DFT results

zinc monoxide in F-43m, +2% uniaxial strain along [001] by PBEsol => bulk modulus 145 GPa; vs lab value: unstrained ZnO (zincite, P63mc): bulk modulus = 141.1 GPa (adiabatic)
CaRu2P2 in I4/mmm by PBE => density of states within about 0.2 eV of the Fermi level 0.280 states/eV per atom
CsCl-type MgPd in Pm-3m by revPBE => density of states within about 0.2 eV of the Fermi level 0.446 states/eV per atom, mean Fermi velocity 7.928 10⁵ m/s, Drude plasma energy (mean over directions) 7.603 eV, resistivity times mean free path, ρλ (mean over directions) 8.120 10⁻¹⁶ Ω m²
magnesium germanium nitride in P3m1, -0.75% biaxial strain in the (0001) plane by PBEsol => calculated band gap 0.3 eV; vs lab value: MgGeN2 (Pna21): band gap = 4.28 eV (film, optical transmittance)
TiNbGe in P3m1 by PET-MAD-S 1.6 (machine-learned potential) (remark: doubtful: it relaxed to a cell whose proportions differ from the given one's by over 8%) => volume 18 Å³/atom
SnSi5 in I-4m2 by GFN1-xTB (tight binding) => shear modulus (Hill average) 36.08 GPa, Young's modulus (Hill average) 94.26 GPa, elastic constant C11 135.9 GPa, elastic constant C12 42.18 GPa, elastic constant C13 63.50 GPa, elastic constant C33 119.1 GPa
lanthanum scandium oxide in P-6m2, on the lattice of LaYO3 by PBEsol => calculated smallest direct gap 1.827 eV; vs lab value: unstrained LaScO3 (Pnma): band gap = 6.0 eV (onset of optical conductivity)
TaWNb2 in Fm-3m by r2SCAN => elastic constant C44 44.54 GPa, Poisson's ratio (Hill average) 0.381, longitudinal speed of sound in a polycrystal 4.677 km/s, transverse speed of sound in a polycrystal 2.053 km/s, elastic Debye temperature 266.5 K